Er1 Na1 O2 [R-3m, #166] was studied in PET-OMat-S (machine-learned potential), where its volume equals 13.8 Å³/atom. As measured, it has a volume of 13.72 Å³/atom (diffraction).